Q: What does rev-vdW-DF2 give for WReTe4 (P-6m2) (at 1.5 GPa)?
A: The cell volume per atom is 24.7 Å^3/atom.

Q: What does PBEsol give for monoclinic KCu3S2 (C2/m, monoclinic)?
A: The cell volume per atom is 17.2 Å^3/atom.
In the lab, it shows a volume of 18.23 Å³/atom (diffraction).

Q: What does LAK give for CsCl-type ZrRu?
A: The formation energy from the elements is -0.77 eV atom⁻¹.
In experiments on it, the formation enthalpy is -137 kJ/mol (calorimetry).

Q: What does PET-MAD-S 1.6 (machine-learned potential) give for tetragonal Sc2YN3 (I4/mmm, tetragonal)?
A: The Voigt–Reuss–Hill shear modulus is 143.1 GPa, the Young's modulus (Voigt–Reuss–Hill average) is 334.1 GPa, the elastic stiffness coefficient c11 is 356.8 GPa, the elastic stiffness coefficient c12 is 73.59 GPa, the elastic stiffness coefficient c13 is 71.91 GPa and the elastic stiffness coefficient c33 is 358.9 GPa.

Q: What does GLLB-SC give for Al5InSb6 (P31m) (+2% biaxial strain in the (0001) plane, other dimensions held)?
A: The computed minimum vertical band gap is 1.417 eV.

Task: estimate the PBE result for B2 IrAl (Pm-3m, cubic).
Answer: mean Fermi speed 4.363 10⁵ m/s, ħω_p (directional average) 4.380 eV and orientation-averaged ρλ product 22.86 10⁻¹⁶ Ω m²

Q: What does PBE+D3(BJ) give for a sheet of CuAlAsI (+4.8% biaxial strain in its plane)?
A: The electronic DOS in a window of about ±0.2 eV centered on the Fermi energy is 0.531 states/eV per atom and the average in-plane stress (tensile positive) is 0.903 N/m.

Q: What does PET-MAD-S 1.6 (machine-learned potential) give for orthorhombic Ge3HfO8 (Immm, orthorhombic) (uniaxial strain ∥ [010]: -1.5%)?
A: The cell volume per atom is 10.1 Å^3/atom.

Q: What does PBE give for D022 NbAl3 (I4/mmm)?
A: The formation energy from the elements is -0.43 eV atom⁻¹.

Task: estimate the PBE result for orthorhombic VMoGe2Si2 (F222, orthorhombic) (keeping the TiMoGe2Si2 lattice).
Answer: computed band-gap energy 0.00 eV

Q: What does r2SCAN give for tetragonal La2Ni2In (P4/mbm, tetragonal)?
A: The cell volume per atom is 22.5 Å^3/atom.

Q: What does PBEsol give for tetragonal ScYN2 (P4/mmm, tetragonal)?
A: The lowest ω_opt(Γ) (< 0 if imaginary) is -145.3 cm⁻¹.